Calculated properties

Task: estimate the DFT (r2SCAN) result for trigonal praseodymium oxyselenide [P-3m1, no. 164].
Answer: volume 19.5 Å³/atom
Experimentally, Pr2O2Se (P-3m1) has a volume of 19.57 Å³/atom (diffraction).

Task: estimate the PET-MAD-S 1.6 (machine-learned potential) result for rhombohedral SnCd6Se5Te2 [R3m, no. 160].
Answer: volume 31.6 Å³/atom

Task: estimate the DFT (r2SCAN) result for hexagonal chromium(II) sulfide [P63/mmc, no. 194] (+1.2% isotropic strain within the (0001) plane).
Answer: volume 15.6 Å³/atom
Experiment gives unstrained CrS (P63/mmc) a volume of 14.81 Å³/atom (diffraction).

Q: What does DFT (r2SCAN) give for rhombohedral MgBe4SSe4 [R3m, no. 160]?
A: The volume is 18.3 Å³/atom.

Task: estimate the DFT (r2SCAN) result for orthorhombic Ti5Pt [Cmmm, no. 65] (uniaxial strain ∥ [010]: +3%).
Answer: volume 16.6 Å³/atom

Q: What does vdW-DF3-opt2 give for monoclinic Cs2YBiS4 [P2/m, no. 10]?
A: The volume is 29.3 Å³/atom.

Task: estimate the hybrid DFT (HSE06) result for orthorhombic Hf2PdC [Cmcm, no. 63].
Answer: volume 15.5 Å³/atom

Task: estimate the DFT (PBEsol) result for tetragonal Ti4TaC5 [I4/m, no. 87] (at 10 gigapascals).
Answer: volume 9.8 Å³/atom

Q: What does DFT (r2SCAN) give for Ba4Ni [Fdd2] (+2% biaxial strain in the (001) plane)?
A: The volume is 53.1 Å³/atom.

Task: estimate the hybrid DFT (HSE06) result for Cu3As2O8 [P-1] (-2.25% uniaxial strain along [100]) (remark: not the ground state).
Answer: volume 12.2 Å³/atom
Experimentally, unstrained Cu3As2O8 (P21/c) has a volume of 11.37 Å³/atom (diffraction).

Task: estimate the DFT (PBEsol) result for trigonal Pt3Ni4Ge4 [P3m1, no. 156].
Answer: volume 13.9 Å³/atom

Q: What does MACE-MPA-0 (machine-learned potential) give for SrMnZnSb [P4/nmm] (remark: not the ground state; doubtful: it relaxed to a cell whose proportions differ from the given one's by over 8%)?
A: The volume is 25.6 Å³/atom.

Task: estimate the DFT (PBEsol) result for rhombohedral RuCo2Ni2Si10 [R3m, no. 160].
Answer: volume 13.1 Å³/atom

Task: estimate the DFT (r2SCAN) result for rhombohedral Al4B3N3As4 [R3m, no. 160].
Answer: volume 13.5 Å³/atom

Q: What does hybrid DFT (HSE06) give for WCr2PtN [P4/mmm]?
A: The volume is 12.7 Å³/atom.

Task: estimate the DFT (r2SCAN) result for monoclinic sodium octafluorotantalate [C2/c, no. 15] (at 6 gigapascals).
Answer: volume 11.0 Å³/atom
As measured, Na3TaF8 (C2/c) at ambient pressure has a volume of 12.42 Å³/atom (diffraction).

Task: estimate the DFT (PBEsol) result for tetragonal CaCrRh2 [P4/mmm, no. 123] (at 3 gigapascals).
Answer: volume 15.5 Å³/atom

Q: What does DFT (r2SCAN) give for orthorhombic Zn5CdGeO8 [Immm, no. 71]?
A: The volume is 10.8 Å³/atom.

Task: estimate the DFT (PBEsol) result for TiNbO4 [I-4m2].
Answer: volume 12.1 Å³/atom

Task: estimate the DFT (PBEsol) result for orthorhombic NbIr2Ni [Cmcm, no. 63].
Answer: volume 13.8 Å³/atom

Q: What does DFT (r2SCAN) give for beta-germanium nitride [P63/m, no. 176] (+1% isotropic strain within the (11-20) plane)?
A: The volume is 12.5 Å³/atom.

Task: estimate the DFT (r2SCAN) result for trigonal lead metavanadate [P-31m, no. 162].
Answer: volume 12.7 Å³/atom

Q: What does DFT (PBEsol) give for rhombohedral Ir3In4 [R-3m, no. 166]?
A: The volume is 18.3 Å³/atom.

Task: estimate the r²SCAN+D4 result for monoclinic C3Cl3N3 [C2/c, no. 15] (at 4 gigapascals).
Answer: volume 14.2 Å³/atom
Experimentally, C3Cl3N3 (Pmmn) at ambient pressure has a volume of 21.63 Å³/atom (diffraction).

Task: estimate the DFT (r2SCAN) result for orthorhombic MgTi3Ir2NiIn2 [Amm2, no. 38].
Answer: volume 16.3 Å³/atom

Task: estimate the MACE-MPA-0 (machine-learned potential) result for LaHO2 [P21/m].
Answer: volume 13.7 Å³/atom

Q: What does MACE-MPA-0+D3(BJ) (machine-learned potential) give for rock-salt yttrium nitride [Fm-3m, no. 225] (+1.6% isotropic strain within the (110) plane)?
A: The volume is 14.9 Å³/atom.
Experimentally, unstrained YN (Fm-3m) has a volume of 14.65 Å³/atom (diffraction).

Q: What does PET-OMat-S (machine-learned potential) give for In2Al4N5As [P3m1]?
A: The volume is 14.1 Å³/atom.

Q: What does rVV10 give for rhombohedral Ti3Te4 [R-3m, no. 166]?
A: The volume is 26.5 Å³/atom.

Task: estimate the DFT (r2SCAN) result for orthorhombic ordered Hf2.5Zr0.5GaO [Amm2, no. 38].
Answer: volume 16.3 Å³/atom

Q: What does DFT (PBEsol) give for MgCdZn2O4 [R3m] (-1% uniaxial strain along [0001])?
A: The volume is 12.7 Å³/atom.

Q: What does HSE06+D3(BJ) give for monoclinic P4SO6 [P21/c, no. 14] (at 3 gigapascals)?
A: The volume is 13.5 Å³/atom.